monoclinic VNb₂O₅ (space group C2/c, No. 15) by r2SCAN+U => formation energy -2.6 eV atom⁻¹
tetragonal GaFe₂Sm₅ (space group I4/mcm, No. 140) by DFT (r2SCAN) => modulus of rigidity 17 GPa, Young's modulus 47 GPa
VCrB2 (space group P21/m) by DFT (r2SCAN) => formation energy -0.7 eV atom⁻¹
triclinic RuCaBa₂Sb₃ (space group P1̄, No. 2) by DFT (r2SCAN) => formation energy -0.9 eV atom⁻¹
cubic Ni₄MnMg (space group F4̄3m, No. 216) by DFT (r2SCAN) => formation energy -0.2 eV atom⁻¹
monoclinic TiHfBa₂S₆ (space group P2₁/c, No. 14) by r2SCAN+rVV10 => formation energy -2.0 eV atom⁻¹
CuAu-type PtNi, (0 0 1) face by DFT (r2SCAN) => WF 4.2 eV
monoclinic RhSbTeO₆ (space group P2₁, No. 4) by r2SCAN+rVV10 => mean atomic volume 12 Å³ per atom
hexagonal NiTh₂P₂ (space group P6₃/mmc, No. 194) by derived from the RPA on the volume (on r2SCAN's orbitals) => thorium mass per unit volume (RPA) 7.47 g/cm^3
Ni(SH)Br (space group Pmn21) by hybrid DFT (HSE06) => average altermagnetic spin splitting (HSE06) 0.111 eV
monoclinic GeRuTeO₇ (space group C2, No. 5) by r2SCAN+rVV10 => formation energy -1.3 eV atom⁻¹
monoclinic Y₂La₃Si₅ (space group C2/m, No. 12) by DFT (r2SCAN) => calculated density 5.02 g/cm^3, crystal binding energy relative to isolated atoms 5.13 eV atom⁻¹, density of states at the Fermi level 0.63 per eV per atom
monoclinic RuCr₂S₅ (space group C2/c, No. 15) by r2SCAN+rVV10 => largest site-resolved magnetic moment 2.51 Bohr magnetons, magnetization 0.00 T, magnitude of the spin polarisation of the Fermi-level density of states 0.00 %, energy gain of the FM state over the most stable alternative spin configuration -21 meV per magnetic atom
orthorhombic MgCa₂P₂ (space group Cmc2₁, No. 36) by DFT (r2SCAN) => magnetic moment 0.0 Bohr magnetons per atom
Ag2HgSiTeS3 (space group Cm) by G₀W₀@r2SCAN (with r2SCAN's spin-orbit coupling added) => minimum vertical band gap from one-shot GW with spin-orbit coupling 1.40 eV, calculated difference between the direct and fundamental band gaps (G0W0+SOC) 0.20 eV
triclinic Pt₃CTe (space group P1̄, No. 2) by r2SCAN+rVV10 => formation energy -0.1 eV atom⁻¹
tetragonal NiVY (space group P4̄m2, No. 115) by DFT (r2SCAN) => bulk modulus B 88 GPa
tetragonal IrFe₄ (space group I4/m, No. 87), (1 1 0) face by DFT (r2SCAN) => E_surf 2.7 J/m2
triclinic WNiCu₂O₅ (space group P1̄, No. 2) by r2SCAN+U => calculated density 7.14 g/cm^3
YCuO3 (space group Pnma) by r2SCAN+U => mean atomic volume 11 Å³ per atom
orthorhombic Ca₂SBr₂ (space group Pnma, No. 62) by diffusion Monte Carlo on cohesion (with LDA's fixed nodes) => DMC atomization energy per atom 4.18 eV atom⁻¹
tetragonal Co₂LaAs₃ (space group I4/mmm, No. 139) by r2SCAN+rVV10 => formation energy -0.6 eV atom⁻¹
monoclinic V₆La₃Ge₅ (space group P2/m, No. 10) by DFT (r2SCAN) => magnetic moment 0.0 Bohr magnetons per atom
tetragonal MoZrBa₂O₆ (space group P4/mmm, No. 123) by r2SCAN+U => bulk modulus B 168 GPa
MgNb2O6 (space group P212121), no spin by DFT (r2SCAN) => formation energy -3.0 eV atom⁻¹; vs experimental value: MgNb2O6 (Pbcn): formation enthalpy -2576 kJ/mol (powder, DSC heat of reaction of MgO with Nb2O5)
monoclinic Al₆Ni₄BeNaO₁₈ (space group P2₁/m, No. 11) by DFT (r2SCAN) => largest site-resolved magnetic moment 1.95 Bohr magnetons, magnetization 0.00 T, energy gain of the FM state over the most stable alternative spin configuration -39 meV per magnetic atom
RbSrI3 (space group Cmcm) by DFT (r2SCAN) => modulus of rigidity 6 GPa, Young's modulus 16 GPa
triclinic CaNiMoO₆ (space group P1̄, No. 2) by r2SCAN+U => mean atomic volume 12 Å³ per atom
tetragonal MgSi₅ (space group P4/nmm, No. 129) by DFT (r2SCAN) => magnetic moment 0.0 Bohr magnetons per atom
tetragonal Th₃PtH₄O₄ (space group P4/mmm, No. 123) by DFT (r2SCAN) (remark: the magnetic order is undecided) => largest site-resolved magnetic moment 0.12 Bohr magnetons, magnetization 0.07 T, magnitude of the spin polarisation of the Fermi-level density of states 46 %
monoclinic TiGaBiS₅ (space group C2/m, No. 12) by r2SCAN+rVV10 => mean atomic volume 23 Å³ per atom
trigonal CuNi₂Li₆N₃ (space group P3̄1m, No. 162) by r2SCAN+DMFT at 600 K with a fixed double counting, paramagnetic => Eg (DMFT, paramagnetic) 0.0 eV, largest unscreened (instantaneous) local moment along one axis within DMFT 1.06 Bohr magnetons, largest long-lived local moment along one axis in paramagnetic DMFT 0.22 Bohr magnetons